Computed values

1. paramelaconite (Cu4O3), (112)-oriented surface: RPBE (remark: relaxed again to a volume 9% larger than its try's) E_ads of CO (RPBE) -1.11 eV
2. Mg8ZnIr7F48 (R-3, No. 148): r2SCAN meta-GGA ΔEf -2.49 eV/atom
3. ordered Ta0.75Nb0.25C (Pm-3m, No. 221): r2SCAN meta-GGA computed band gap Eg 0.00 eV
4. Sr23Hf4OsO32 (Cmmm, No. 65): r2SCAN meta-GGA total magnetic moment per atom 0.07 μB per atom
5. MnNi2 (Immm, No. 71): r2SCAN meta-GGA total magnetic moment per atom 0.00 μB per atom
6. wurtzite zinc(II) oxide: r2SCAN+rVV10 cell volume per atom 11.7 Å^3/atom [observed: volume = 11.90 Å³/atom (298 K, diffraction)]
7. NiCu2 (P-3m1, No. 164): r2SCAN+rVV10 shear modulus 77 GPa, tensile modulus 203 GPa
8. Ti3PtC2 (P63/mmc, No. 194), (10-12)-oriented surface: r2SCAN meta-GGA surface energy σ 2.17 J/m^2
9. LiHf5Te10 (P-1, No. 2): r2SCAN+rVV10 total magnetic moment per atom 0.00 μB per atom
10. In4SnTe7 (Pmn21): r2SCAN+rVV10 total magnetic moment per atom 0.00 μB per atom
11. La3SnO6 (R-3), (10-10) surface: r2SCAN meta-GGA surface energy σ 0.81 J/m^2
12. aragonite (calcium carbonate): r2SCAN meta-GGA cell volume per atom 11.2 Å^3/atom [observed: volume = 11.35 Å³/atom (diffraction)]
13. Ba4Al3Si5 (P-6m2, No. 187): r2SCAN+rVV10 crystal elongation from the Wulff construction 1.04, flatness of the crystal's equilibrium form 1, area-averaged γ of the equilibrium crystal shape (ECS) 0.80 J/m^2, formation energy at a particle size of 5 nm -0.299 eV/atom, sphericity (Wulff construction) 0.93
14. Ca2Nd2NiMnO8 (Cmme): r2SCAN meta-GGA crystal elongation from the Wulff construction 1.03, flatness of the crystal's equilibrium form 1.001, largest {hkl} Wulff area fraction 25 %, area-averaged γ of the equilibrium crystal shape (ECS) 1.28 J/m^2, formation energy at a particle size of 5 nm -2.732 eV/atom, sphericity (Wulff construction) 0.93
15. IrBi2 (P21/c), (100) surface: r2SCAN+rVV10 vacuum work function 4.49 eV
16. SrMgPt (Pnma), (112) surface: r2SCAN meta-GGA vacuum work function 3.10 eV